First-principles data

tetragonal K<sub>3</sub>BiO<sub>4</sub> (space group I-42m) was studied in PBE, where its volume per atom equals 23.9 Å³/atom. Measurements on K3BiO4 (P-1) find a volume of 18.71 Å³/atom (diffraction). N-phase sodium niobate was studied in r2SCANh, where its calculated bandgap equals 4.19 eV. When NaNbO3 (Pbcm) is measured, the optical gap is 3.5 eV (at an unstated temperature, by electron energy-loss spectroscopy, on a polycrystal). Within r2SCAN, tetragonal YPt<sub>4</sub>Al<sub>4</sub> (space group P4/nmm) is found to have a theoretical density of 10.87 g/cm3, an energy above the lowest-energy combination of other phases of 41 meV per atom, a crystal binding energy relative to isolated atoms of 5.72 eV per atom and a total DOS at the Fermi energy of 0.45 per eV per atom. Within the RPA on formation and cohesion (on PBEsol's orbitals), D88 Zr<sub>5</sub>Si<sub>3</sub> is found to have an atomisation energy per atom within the random phase approximation (RPA) of 6.22 eV per atom. tetragonal SmGaGe (space group I4<sub>1</sub>md) was studied in PBEsol, where its PBEsol E<sub>g</sub> of the non-f bands at the Hubbard-I valence equals 0.0 eV. Within r2SCAN, hexagonal AuInO<sub>2</sub> (space group P6<sub>3</sub>/mmc) is found to have a theoretical density of 9.67 g/cm3 and an energy above the lowest-energy combination of other phases of 9 meV per atom. Within r2SCAN+rVV10, monoclinic zinc pyroarsenate (Zn<sub>2</sub>As<sub>2</sub>O<sub>7</sub>) (space group C2/m) is found to have a G-modulus of 37 GPa and a tensile modulus of 102 GPa. orthorhombic RbI<sub>2</sub>Cl (space group Pnma) was studied in PBE, where its theoretical density equals 3.64 g/cm3 and its crystal binding energy relative to isolated atoms equals 2.18 eV per atom. Within r2SCAN, orthorhombic BeTi<sub>2</sub>O<sub>2</sub>(AsO<sub>4</sub>)<sub>2</sub> (space group Fdd2) is found to have an enthalpy of formation of -2.31 eV per atom. Within PBEsol+U+V, Li2FeO3 (space group C2) (element: Fe) is found to have a mean U_LR of 6.77 eV, a linear-response inter-site V averaged over the ligands of 1.17 eV and a d-state share of the valence band edge calculated with PBEsol+U+V of 15 %. tetragonal Eu<sub>2</sub>NiO<sub>4</sub> (space group I4/mmm) was studied in r2SCAN+rVV10, where its volume per atom equals 12.1 Å³/atom. trigonal Rb<sub>2</sub>TiVBr<sub>6</sub> (space group P-3m1) was studied in r2SCAN+U+rVV10, where its volume per atom equals 30.5 Å³/atom. orthorhombic CsRbTe (space group Pnma) was studied in r2SCAN, where its enthalpy of formation equals -1.19 eV per atom. tetragonal gadolinium oxychloride (GdOCl) (space group P4/nmm) was studied in PBE, where its maximum local magnetic moment equals 6.79 μB, its magnetic polarization J equals 0.00 T and its energy gain of the FM state over the most stable alternative spin configuration equals -7 meV per magnetic atom. Ce2In4GaBi (space group I4/mmm) was studied in r2SCAN, where its volume per atom equals 26.1 Å³/atom. Within r2SCAN, zinc-blende boron phosphide is found to have a magnetic moment per atom of 0.00 μB/atom.